DFT results

We ran HSE12s on H-phase Ti2AlN (+1.12% shear strain between [0001] and [11-20]) and found that its electronic density of states near the Fermi level (within about 0.2 eV) is 0.367 states/eV per atom, its E_strained − E_unstrained is 0.719 meV atom⁻¹ and its σ_shear is 1.619 GPa.
When PbCdSe2 (space group R3m) (on the lattice of PbHgSe2) is calculated with B1WC, the computed lowest direct band-gap energy E_dir is 1.838 eV.
Experiment gives AuIn2 (Fm-3m) a volume of 22.91 Å³/atom (diffraction). When blue gold (AuIn2) is calculated with MS2, the V/N is 22.9 A^3/atom.
We ran LDA on HfRuI6 (space group P-31m) and found that its K0 is 17 GPa.